Calculations on Cu2(PO4)(OH) (space group P21/c) with HSE06 yield a calculated E_gap of 3.83 eV. In the lab, Cu2(PO4)(OH) (Pnnm) shows a band gap of 3.43 eV (powder, diffuse reflectance). With HSE06, we obtain for KCu2OsBr8 (space group P-1, triclinic) a calculated E_gap of 0.88 eV. Calculations on BaNpO4(OH)·H2O (space group P-1, triclinic) with r2SCAN shifted to the HSE06 gap yield a refractive index n (λ → ∞) of 1.84, a high-frequency dielectric constant ε∞ of 3.40, a n at 589 nm of 1.88, a long-wavelength birefringence of 0.219, a birefringence at a wavelength of 589 nm of 0.233 and an Abbe number of 29. Calculations on C6H8ClNO3 (space group P21/c, monoclinic) with r2SCAN+rVV10 yield a number of electrons in occupied 2p states per C atom of 2.6, a DOS-weighted average of E − E_VBM over occupied C 2p states of -4.98 eV, a number of electrons in occupied 1s states per H atom of 0.6, a DOS-weighted average of E − E_VBM over occupied H 1s states of -6.05 eV, a number of electrons in occupied 2p states per O atom of 4.8 and a DOS-weighted average of E − E_VBM over occupied O 2p states of -3.41 eV. With r2SCAN, we obtain for Pd3PtZn4 (space group Pmmm, orthorhombic) a Pd 4d partial density of states at the Fermi level per eV per Pd atom of 0.17, a Pt 5d partial density of states at the Fermi level per eV per Pt atom of 0.22 and a Zn 3d partial density of states at the Fermi level per eV per Zn atom of 0.007. Calculations on Sn2TeSe2 (space group Immm, orthorhombic) with r2SCAN+rVV10 yield a mean Bader atomic volume of tin of 20.6 Å³, a mean Bader atomic volume of tellurium of 39.6 Å³ and a mean Bader atomic volume of selenium of 31.9 Å³. With r2SCAN+rVV10, we obtain for C18H13ClN2O (space group P-1, triclinic) a ΔEf of -0.04 eV/atom. With r2SCAN+rVV10, we obtain for Zr2At3Br3 (space group P-62m, hexagonal) a volume of 37.2 Å^3/atom. Calculations on Sc3PbC (space group Pm-3m, cubic) with r2SCAN yield a reflectance at 450 nm of 41 %, a reflectance at 550 nm of 45 %, a reflectance at 633 nm of 48 % and a reflectance at 650 nm of 48 %. With r2SCAN+rVV10, we obtain for K2Y2UTe6 (space group C2/m, monoclinic) a ΔEf of -1.45 eV/atom. With r2SCAN+rVV10, we obtain for C12H12ClCuN5O6 (space group P-1, triclinic) a Cl quadrupolar coupling constant CQ (absolute value) of 0.904 MHz and a highest pure quadrupole resonance frequency of chlorine of 0.488 MHz. Calculations on CeSiI (space group P-3m1, trigonal) with r2SCAN+rVV10 yield a g(EF) of 0.39 per eV per atom.